Task: estimate the DFT (LDA) result for PtAu2CoSi4 in Pm.
Answer: ΔHf -0.29 eV/atom

In the lab, SmS (Fm-3m) shows a volume of 23.15 Å³/atom (diffraction).
Q: What does MACE-MPA-0 (machine-learned potential) give for samarium monosulphide (SmS) in Fm-3m?
A: The V/N is 22.8 Å^3/atom.